First-principles data

[hybrid DFT (HSE06)] 36H-SiC: calculated E_gap = 2.72 eV [experiment: SiC (6-layer polytype, P63mc): band gap 3.02 eV (optical)]
[MACE-MPA-0 (machine-learned potential)] AgAu3Ga4O8 (R-3m, #166): elastic stiffness c44 = 29.13 GPa, isotropic Poisson ratio (VRH) = 0.331, longitudinal sound velocity vl (polycrystalline) = 4.606 km/s, polycrystalline transverse sound velocity = 2.313 km/s, Debye temperature derived from elastic moduli = 331.5 K